First-principles data

PET-OMat-S (machine-learned potential) run on Ag2PbGeTe4 (Ama2), -2.4% biaxial strain in the (001) plane finished: volume = 31.8 Å³/atom
PBEsol run on ScTaP2 (P-3m1), +2% biaxial strain in the (0001) plane finished: density of states within about 0.2 eV of the Fermi level = 0.331 states/eV per atom, energy relative to the unstrained cell = 8.806 meV/atom, mean in-plane stress, positive in tension = 4.155 GPa
r2SCAN run on ordered YTa0.5Nb0.5O4 (Immm, #71) finished: mean electron mass = 1.08 m_e
MACE-MPA-0 (machine-learned potential) run on LuLaO3 (P3m1, #156) (remark: without LO-TO splitting) finished: top optical phonon = 526 cm-1
PBE run on Al7Pt3MoW (P312, #149), -3% isotropic strain within the (11-20) plane finished: density of states within about 0.4 eV of the Fermi level = 0.436 states/eV per atom, energy relative to the unstrained cell = 23.52 meV/atom, mean in-plane stress, positive in tension = -8.312 GPa
PBE run on MoCaBa2O6 (I4/m, #87) finished: volume = 15.1 Å³/atom; vs measured: MoCaBa2O6 (Fm-3m): volume 14.71 Å³/atom (diffraction)
SevenNet-0 (machine-learned potential) run on GaLiBa2O4 (P4/mmm, #123) finished: volume = 16.5 Å³/atom
PBEsol run on ordered In0.5Ga0.5Sb (P3m1, #156) finished: volume = 31.6 Å³/atom
HSE06@PBE run on ZnSnCd2O4 (Amm2, #38) finished: calculated band gap = 1.02 eV
PBE+D3(BJ) run on ZnMg2Cl6 (C2/m, #12), +2% biaxial strain parallel to (001), zero out-of-plane strain finished: calculated smallest direct gap = 4.569 eV
PBE run on NiPt7Ge4Si4 (Pm, #6), +1.5% isotropic strain within the (001) plane finished: volume = 16.0 Å³/atom
BLYP run on AuNi2Sb (Fm-3m, #225) finished: energy of formation = 0.08 eV/atom
PET-OMAD-S (machine-learned potential) run on D022 TiAl3 (I4/mmm), at 4.5 GPa finished: lowest optical phonon at the zone centre (negative if imaginary) = 215.9 cm⁻¹
GFN1-xTB (tight binding) run on GeSi2N4 (P21/m, #11), +1.6% isotropic strain within the (001) plane finished: mean electron mass = 1.09 m_e
r2SCAN run on GaBNP (P3m1, #156), pressurized to 15 GPa finished: lowest optical phonon at the zone centre (negative if imaginary) = 151.8 cm⁻¹
PBEsol run on CdRh2La2 (P4/mbm, #127) finished: calculated band gap = 0.00 eV